First-principles data

At the PBEsol level, ordered Cd0.2Zn0.8S0.2Se0.8 in Imm2, No. 44 shows a lattice constant a of 4.009 Å, a lattice constant b of 20.00 Å, a lattice constant c of 5.689 Å, a density of 5.255 g/cm³, a mean distance to the nearest neighbour of 2.413 Å and a shortest distance between two atoms of 2.320 Å.
At the PET-OMAD-S+D3(BJ) (machine-learned potential) level, zinc-blende indium antimonide(110) (4.7 Å film) shows a surface energy of 0.59 J/m².
At the rVV10 level, a sheet of CrSiTe3 in R-3 (2 layers) shows a mean distance to the nearest neighbour of 2.558 Å, a height between the outermost atoms of 10.43 Å and a mean spacing of the layers of 6.942 Å.
According to PBE, the (110) surface of zinc-blende ZnSe in F-43m (10.0 Å film) has an electron affinity of 3.78 eV. In experiments on it, the electron affinity is 4.12 eV ((110) face, photoemission ionisation energy minus band gap).
At the rev-vdW-DF2 level, a 2D sheet of C3GeSiSn3 in P3m1, No. 156 (2 layers) shows a theoretical band gap of 0.00 eV.
According to PBEsol, F4O8SbTa3 in Fmmm, No. 69 has a mean distance from Sb to its 6 nearest neighbours of 1.961 Å.
According to r2SCAN, Al2As6Ga3In in Cm, No. 8 has an energy of mixing from InGaAs2 and AlGaAs2 in the Cm structure of 3.855 meV/atom.
At the PBE+D3(BJ) level, PdS3Se3Ta2 in Cm, No. 8 shows a mean spacing of the layers of 5.894 Å.
According to PBE, potassium oxide(0001) in P-3, No. 147 (13.6 Å film) has a mean distance to the nearest neighbour of 2.630 Å, a distance between the film's outermost nuclei of 15.49 Å and a shortest distance between two atoms of 2.627 Å.
At the LDA level, the point defect C_Ge[0] (site 3 of 7) in CGe7 in P3m1, No. 156 (32-atom cell, C-rich) (remark: doubtful: it includes the strain energy of another functional's geometry) shows a defect formation energy of 3.05 eV.
At the SevenNet-l3i5 (machine-learned potential) level, ordered In0.25Ga0.25Al0.5N(100) in I-4, No. 82 (9.2 Å film) shows a surface energy of 2.38 J/m².
At the PET-OMat-S (machine-learned potential) level, As3GaIn2(100) in I-4m2, No. 119 (4.2 Å film) shows a surface energy of 0.38 J/m².